{"compound": "Cu3ZnV4O14", "space_group": "P1", "method": "r2SCAN+U", "theoretical lowest direct bandgap [eV]": 2.17}
{"compound": "InAsS4", "space_group": "#82", "system": "Cl interstitial (Cl_{i})", "method": "r2SCAN, against HSE06's band edges", "remark": "relaxed again to a volume 9% larger than its try's", "EC − ED [eV]": 1.53, "acceptor ionisation energy (EA − EV) [eV]": 1.51, "depth of the defect's deepest level from the nearer band edge [eV]": 1.51}
{"compound": "Tm2O2Se", "space_group": "P-3m1", "method": "r2SCAN", "atomic volume [Å³ per atom]": 16.3}
{"compound": "Sc2HfN3", "space_group": "P-3m1", "method": "PBEsol", "theoretical E_gap [eV]": 0.00}
{"compound": "La2Al17(10-11) surface", "space_group": "#166", "system": "sites: 1", "method": "RPA, on RPBE's structures", "adsorption energy ΔE_ads of Cl at the random-phase approximation (RPA) level [eV]": -1.74}
{"compound": "LiMnTiO4", "space_group": "C2/c", "method": "r2SCAN+U", "E_form [eV/atom]": -2.64}
{"compound": "CaTh3As4", "space_group": "#221", "method": "r2SCAN", "density [g/cm3]": 7.93, "energy above the convex hull of competing phases [meV/atom]": -10, "E_coh per atom [eV/atom]": 5.54, "density of states at the Fermi level [per eV per atom]": 0.32}
{"compound": "GdNiO3", "space_group": "Pnma", "method": "r2SCAN", "remark": "the magnetic order is undecided", "largest atomic magnetic moment [μB]": 6.86, "magnetization [T]": 1.74, "absolute DOS spin polarization at EF [%]": 100, "ferromagnetic stabilization energy relative to the lowest competing magnetic order [meV per magnetic atom]": 0.0, "observed": "saturation moment per atom = 1.5 μB (powder, in a saturating field, 2 K, magnetization to 14 T)"}
{"compound": "Lu2ZnS4", "space_group": "Pnma", "system": "neutral S vacancy", "method": "r2SCAN", "change in total cell magnetization due to one vacancy [μB]": 0.00}
{"compound": "TiMoAl6", "space_group": "#123", "system": "O interstitial (O_{i})", "method": "r2SCAN", "interstitial oxygen binding energy [eV]": 2.11, "volume occupied by a single inserted O atom [Å3]": 6.1, "difference in total cell magnetic moment (with minus without one interstitial O atom) [μB]": 0.00}
{"compound": "MgCd3Te4", "space_group": "Amm2", "method": "the RPA on the rivals' mixture (on r2SCAN's orbitals)", "RPA energy with respect to decomposition products [meV/atom]": 3}
{"compound": "Ti3Al2O", "space_group": "#213", "method": "r2SCAN+rVV10", "atomic volume [Å³ per atom]": 13.5}
{"compound": "SrPrCuSe3", "space_group": "#62", "method": "r2SCAN+rVV10", "density [g/cm3]": 5.71, "energy above the convex hull of competing phases [meV/atom]": -10}
{"compound": "BaTiTeO6", "space_group": "P312", "system": "elements: metals", "method": "r2SCAN", "lowest formation energy of an AB + BA antisite defect pair [eV]": 0.31}
{"compound": "ZnBeTe2(102) surface", "space_group": "#122", "method": "r2SCAN", "specific surface energy [J/m²]": 0.37}
{"compound": "CaTeO3", "space_group": "#62", "method": "HSE06", "theoretical E_gap [eV]": 4.67}
{"compound": "CdZn4S5(11-21) surface", "space_group": "#156", "method": "r2SCAN", "remark": "may be polar", "specific surface energy [J/m²]": 0.51}
{"compound": "CuAu-I ordered InGaAs2(001) surface", "method": "r2SCAN", "specific surface energy [J/m²]": 0.77}
{"compound": "sillenite Bi12GeO20", "method": "r2SCAN+rVV10", "density [g/cm3]": 9.31, "energy above the convex hull of competing phases [meV/atom]": -21, "E_coh per atom [eV/atom]": 4.20, "observed": "density = 9230 kg/m³ (cubic, single crystal)"}
{"compound": "AgCdAlTe3", "space_group": "#20", "method": "r2SCAN", "density [g/cm3]": 5.43, "energy above the convex hull of competing phases [meV/atom]": 4, "E_coh per atom [eV/atom]": 2.87}
{"compound": "SrSi2(01-11) surface", "space_group": "#164", "method": "RPBE", "ΔE_H (RPBE) [eV]": -0.27, "ΔE_N (RPBE) [eV]": -0.34, "hydrogen adsorption energy minus nitrogen adsorption energy calculated with the RPBE functional [eV]": 0.067}
{"compound": "Rb3BP2", "space_group": "#15", "method": "HSE06", "theoretical lowest direct bandgap [eV]": 2.58, "bandgap calculated with spin–orbit coupling (SOC) [eV]": 2.43}
{"compound": "V64Al31GeC32", "space_group": "#187", "method": "r2SCAN", "net magnetization [μ_B/atom]": 0.00}
{"compound": "Mn3Fe", "space_group": "Pmmm", "system": "(110) surface", "method": "BEEF-vdW, on RPBE's structures", "remark": "relaxed again into space group P4/mmm", "E_ads(O) from BEEF-vdW [eV]": -1.24}
{"compound": "HgPb26", "space_group": "Fm-3m", "system": "(111) surface", "method": "RPBE", "ΔE_N (RPBE) [eV]": 2.05}
{"compound": "Ta3C2", "space_group": "#164", "method": "r2SCAN", "elongation of the equilibrium morphology": 1, "Wulff shape flatness": 1.05, "area-weighted mean surface energy from the Wulff construction [J/m²]": 2.36, "E_f of a 5 nm nanoparticle [eV/atom]": -0.420, "equilibrium morphology sphericity": 0.85}
{"compound": "Pd2AuH2(103) surface", "space_group": "#139", "method": "RPBE", "ΔE_H (RPBE) [eV]": 0.05}
{"compound": "AgCuCdSiS4", "space_group": "Pc", "method": "r2SCAN+rVV10", "density [g/cm3]": 4.50, "energy above the convex hull of competing phases [meV/atom]": 3, "E_coh per atom [eV/atom]": 3.82}
{"compound": "K2Hf3Se6", "space_group": "#12", "method": "r2SCAN", "atomic volume [Å³ per atom]": 26.9}
{"compound": "L12-ordered CoPt3", "method": "r2SCAN", "bulk modulus B [GPa]": 243}
{"compound": "Y5BS4", "space_group": "I4/m", "method": "r2SCAN+rVV10", "G [GPa]": 66, "modulus of elasticity [GPa]": 160}
{"compound": "ScMg15Cu16As16H", "space_group": "#6", "system": "spin polarisation off", "method": "r2SCAN", "density [g/cm3]": 5.54, "E_coh per atom [eV/atom]": 3.28}